compound & space group & case & expt. & functional & result \\
\hline
tantalum monocarbide (TaC) & P$\bar{6}$2m & in the TaN lattice & - & DFT (LDA) & single-crystal elastic constant C33 632.9 GPa; single-crystal elastic constant C44 172.3 GPa \\
W$_{3}$MoSe$_{8}$ & P$\bar{6}$m2 & - & - & r2SCAN+rVV10 & mean atomic volume 20.7 Å^3/atom \\
zinc-blende iron mononitride & F$\bar{4}$3m & -0.8% strain applied along the [110] axis & - & PET-OMat-S (machine-learned potential) & energy relative to the unstrained structure 0.360 meV atom⁻¹; tension-positive uniaxial stress -1.447 GPa \\
rock-salt cadmium(II) telluride & Fm$\bar{3}$m & - & CdTe (F-43m): volume = 34.01 Å³/atom (diffraction) & WC & mean atomic volume 26.7 Å^3/atom \\